Computed values

RbIrF6 (space group R-3m)
functional: r2SCAN
length of lattice vector a: 7.764 Å
lattice parameter c: 7.517 Å
ρ: 4.973 g/cm³
mean nearest-neighbour (NN) spacing: 2.021 Å

CdCN2 (space group I-4m2)
functional: r2SCAN
atomic volume: 16.7 Å3/atom
experiment: CdCN2 (R-3m): volume = 13.10 Å³/atom (diffraction)

Hf-Ta-Mo-Ru compound HfTaMoRu (space group P4mm, No. 99)
functional: r2SCAN
formation energy from the elements: -0.41 eV/atom

A15 Ta₃Au
functional: LAK
DOS within ~0.2 eV of E_F: 1.236 states/eV per atom

lithium titanium fluoride (Li₂TiF₆) (space group P3̄1m, No. 162), applied [0001]–[11̄00] shear of +3.38%
functional: r2SCAN
lowest zone-centre optic mode frequency (negative when imaginary): 178.7 cm-1
⟨ε_∞⟩: 2.461
isotropically averaged refractive index n(λ → ∞): 1.569

BeSiSb₂ (space group I4̄2d, No. 122)
functional: LDA
formation energy from the elements: 0.08 eV/atom

RbAlPH (space group P6₃mc, No. 186)
functional: B3LYP+SOC
lowest zone-centre optic mode frequency (negative when imaginary): 57.97 cm-1

yttrium indium selenide (YInSe₂) (space group R3m, No. 160)
functional: r²SCAN+rVV10+SOC
atomic volume: 28.2 Å3/atom

In4GaAsSb4 (space group Imm2), +1.2% biaxial strain in the (001) plane
functional: LDA
E_strained − E_unstrained: 1.886 meV per atom
⟨σ_∥⟩ (tension positive): 0.793 GPa

Mg₃ZnS₂SeTe (space group Pm, No. 6)
functional: PET-OMat-S (machine-learned potential)
atomic volume: 25.7 Å3/atom

niobium titanium ruthenium nitride (NbTi₂RuN₄) (space group P3m1, No. 156), lattice parameters set to NbMo₂RuN₄ values
functional: PBEsol
DOS within ~0.2 eV of E_F: 0.713 states/eV per atom

Hf2PtSe3STe2 (space group Cm), +1% biaxial strain in the (001) plane
functional: rVV10
remark: without LO-TO splitting
top zone-centre optical mode: 336 cm-1

hafnium molybdenum germanide (HfMoGe) (space group Pnma, No. 62), under biaxial strain of +3% in the (100) plane
functional: r2SCAN
longest Mo–neighbour distance in the first coordination sphere: 2.780 Å
strain perpendicular to the (100) plane: -2.336 %

Hf₂W₂CN₂ (space group Imm2, No. 44)
functional: PBEsol
bulk modulus B: 298 GPa

Ba-Ca-Zn-Pb compound BaCaZn₂Pb₂ (space group P3̄m1, No. 164)
functional: LAK
remark: doubtful: it includes the strain energy of another functional's geometry
formation energy from the elements: -0.43 eV/atom

Ti2Sn (space group I4/mmm)
functional: r2SCAN
atomic volume: 18.3 Å3/atom
experiment: Ti2Sn (P63/mmc): volume = 17.81 Å³/atom (diffraction)